Computed values

| Crystal | Space group | Case | Theory | Result | experiment |
|---|---|---|---|---|---|
| Hf4Zr2C3N3 | C2/m | - | PBE | computed band gap 0.00 eV | - |
| CuTe2Br | P21/c | (010) surface, 4.8-Å-thick slab | PBE | ionization potential 5.44 eV | - |
| Al2GeSiO7 | Cm | (010) surface, 7.8-Å-thick slab | HSE06@PBE | electron affinity 4.03 eV | - |
| NiFe | Pmmn | (100) surface, 7.5-Å-thick slab | PBEsol | density of states within about 0.2 eV of the Fermi level 1.073 states/eV per atom; spin polarisation near the Fermi level -63.70 %; largest spin moment on one atom 2.917 μB | - |
| rhombohedral indium oxide | - | (0001) surface, 12.1-Å-thick slab | r2SCAN | ionization potential 6.40 eV | In2O3 (Ia-3): ionisation energy = 8.15 eV |
| Bi3Se4 | - | point defect Cl_Se (3-fold site) in a sheet, site fraction 1/16 | LDA | density of states within about 0.4 eV of the Fermi level 0.366 states/eV per atom | - |
| InGaP2 | Pmn21 | (100) surface, 4.0-Å-thick slab | HSE06@PBE | computed smallest direct gap 2.530 eV | bulk InGaP2 (alloy, F-43m): band gap = 1.9 eV (295 K) |
| Al2Cu | P-3m1 | point defect Zn_Al, x_Zn = 25% | LDA | density of states within about 0.4 eV of the Fermi level 0.304 states/eV per atom | - |